DFT results

Crystal  Symmetry  System  Functional  Remark  Mean atomic volume [A^3/atom]  experiment
BaRa3Pd2O6  C2  -  HSE  -  18.4  -
InGa2P3  P3m1  +0.8% equibiaxial strain in (0001)  PET-MAD-S 1.6+D3(BJ) (machine-learned potential)  -  22.0  -
CaTl2I4  C2/m  -  GGA-PBEsol  doubtful: the cell's symmetry or starting geometry may have kept it from a lower structure  40.4  -
Sr3Al2O6  I4/mmm  +0.8% biaxial strain in the (001) plane  PET-OMAD-S+D3(BJ) (machine-learned potential)  -  12.6  -
ZrZn7  Fm-3m  -  GAM  -  17.1  -
MnRhPtAu  Pmmm  -  PET-OMat-S (machine-learned potential)  -  15.3  -
C11b Cr2Al  I4/mmm  uniaxial [100] strain of +2%  HSE12  -  12.3  -
ordered PbSe0.8Te0.2  R-3m  +1% equibiaxial strain in (0001)  HSE  -  30.7  -
dicopper tin trisulfide  Imm2  pressure: 12 GPa  BEEF-vdW  -  18.3  Cu2SnS3 (Cc) at ambient pressure: volume 20.06 Å³/atom (293 K, diffraction)
NbMoCu2Al4  P-4m2  -  GGA-PBEsol  -  14.4  -
ZnSe  R3m  +2% biaxial strain in the (0001) plane  LC-ωPBE  -  22.6  unstrained ZnSe (F-43m): volume 22.55 Å³/atom (diffraction)
Hf2SiO  P6_3/mmc  -  r2SCAN+SOC  -  14.5  -
ordered Ga0.5Al0.5BN2  Cm  -2.4% equibiaxial strain in (100)  SevenNet-l3i5 (machine-learned potential)  -  8.1  -
alumina  Pnnm  -  HSE  -  13.4  Al2O3 (R-3c): volume 8.47 Å³/atom (diffraction)
HfNbF6  Fm-3m  -  r²SCAN  doubtful: a missing or small moment may come from starting with too little spin, or none  17.9  -
ordered Mg0.75Hg0.25Se0.5Te0.5  R3m  -  LDA+U  -  29.2  -
KLa2NbO6  C2/m  -  r²SCAN  -  15.8  -
ordered In0.5Al0.5Te  Cm  -  r2SCAN+rVV10  -  31.3  -
BaZn2AlSn  I4mm  -  GGA-PBEsol  -  23.3  -
SrCa2Ga4  Immm  +3.6% equibiaxial strain in (001)  HSE  -  28.2  -
ordered Zr0.5Ti0.5V5  C2/m  -  MACE-MPA-0 (machine-learned potential)  -  14.5  -
titanite-type CaGe2O5  C2/c  +1% equibiaxial strain in (001)  GGA-PBEsol  -  11.6  unstrained CaGe2O5 (P1): volume 11.28 Å³/atom (diffraction)
AgZnGe  F-43m  -  r²SCAN  -  18.8  -
Rh2CdHg3  Cmmm  -  HSE  -  17.9  -
CsCoS2  Immm  uniaxial [001] strain of -2.4%  r²SCAN  -  29.0  -
CuSnPTe  R3m  -  HSE  -  25.7  -
ordered Hg0.8Cd0.2Se0.4Te0.6  Imm2  -  GGA-PBEsol  -  32.0  -
LaIr2B2N  I4/mmm  -  SevenNet-0 (machine-learned potential)  -  13.1  -
Pb3Sn2HgTe6  C2/m  -  MACE-MPA-0 (machine-learned potential)  -  33.5  -
SrPtO3  Imma  -1% equibiaxial strain in (100)  HISS  -  11.9  -
epsilon-dititanium nitride  -  uniaxial [110] strain of +1.5%  r²SCAN  -  12.4  unstrained Ti2N (P42/mnm): volume 12.37 Å³/atom (diffraction)
BaMgAu  P4/nmm  -  r²SCAN  -  30.7  -